Computed values

Q: What does PBE0 give for ScMoO4 [Pbcn]?
A: The largest atomic moment is 0.51 μB, the magnetisation is 0.00 T and the lead of parallel spins over the best other order is -1 meV per magnetic atom.

Task: estimate the r²SCAN result for L10 MnIr.
Answer: largest atomic moment 3.42 μB, magnetisation 0.00 T, size of the spin polarisation at Fermi level 0.00 % and lead of parallel spins over the best other order -185 meV per magnetic atom

Task: estimate the r²SCAN result for CeNiPb [Pnma].
Answer: largest atomic moment 0.92 μB, magnetisation 0.00 T, size of the spin polarisation at Fermi level 0.00 % and lead of parallel spins over the best other order -4.2 meV per magnetic atom

Q: What does HSE06 give for Sr3ZnV12O32 [Cm] (remark: the magnetic order is undecided)?
A: The largest atomic moment is 0.76 μB, the magnetisation is 0.07 T and the lead of parallel spins over the best other order is 0.0 meV per magnetic atom.

Measurements on Co2NbAl (Fm-3m) find an ordered moment of 0.67 μB (for Co) and a saturation moment per atom of 0.3375 μB.
Task: estimate the r²SCAN result for Heusler Co2NbAl.
Answer: largest atomic moment 1.20 μB, magnetisation 0.45 T, size of the spin polarisation at Fermi level 100 % and lead of parallel spins over the best other order 125 meV per magnetic atom

Task: estimate the r²SCAN result for Fe5Pd7 [P4/mmm].
Answer: largest atomic moment 3.53 μB, magnetisation 1.28 T, size of the spin polarisation at Fermi level 56 % and lead of parallel spins over the best other order 34 meV per magnetic atom

Task: estimate the r²SCAN+U result for VMo7(P2O7)8 [P-1].
Answer: largest atomic moment 1.15 μB, magnetisation 0.17 T and lead of parallel spins over the best other order 2 meV per magnetic atom

Task: estimate the r²SCAN+rVV10 result for Na3GdI6 [C2] (remark: the magnetic order is undecided).
Answer: largest atomic moment 7.01 μB, magnetisation 0.22 T and lead of parallel spins over the best other order 0.0 meV per magnetic atom